NbN (space group I4_1md, tetragonal) by PET-OMAD-S (machine-learned potential) -> compression modulus 294 GPa; vs lab value: NbN (hexagonal epsilon-NbN, P63/mmc): bulk modulus = 360 GPa (powder, synchrotron XRD in diamond-anvil cell)
WVSb2 (space group P-6m2, hexagonal) by MACE-MPA-0 (machine-learned potential) (remark: doubtful: it relaxed to a cell whose proportions differ from the given one's by over 8%) -> compression modulus 95 GPa
fluorite CeO2 by PBE -> compression modulus 174 GPa; vs lab value: bulk modulus = 220 GPa (fluorite)
CuAu-ordered In0.5Ga0.5P (space group P-4m2, tetragonal) by r²SCAN -> compression modulus 77 GPa
ZrMo3N4 (space group P-6m2), P3m1 order with 6% unlike pairs by PET-MAD-S 1.6 (machine-learned potential) -> compression modulus 289 GPa
NbV3O8 (space group Cmmm) by MACE-MPA-0 (machine-learned potential) -> compression modulus 194 GPa
Ca2AlSb (space group Amm2, orthorhombic) by LDA -> compression modulus 45 GPa
ZrB2 (space group P6/mmm, hexagonal), on the lattice of TaB2 by PBEsol -> compression modulus 377 GPa; vs lab value: unstrained ZrB2 (P6/mmm): bulk modulus = 218 GPa
CuZn2O3 (space group P3m1, trigonal) by SevenNet-0 (machine-learned potential) -> compression modulus 127 GPa
ordered AlTe0.25Se0.25S0.5 (space group P3m1, trigonal) by SevenNet-l3i5+D3(BJ) (machine-learned potential) -> compression modulus 26 GPa
cinnabar-type HgSe (space group P3_221, trigonal) by PET-OMAD-S+D3(BJ) (machine-learned potential) -> compression modulus 42 GPa; vs lab value: HgSe (F-43m): bulk modulus = 50 GPa
SiSn (space group Fm-3m) by optB88-vdW -> compression modulus 55 GPa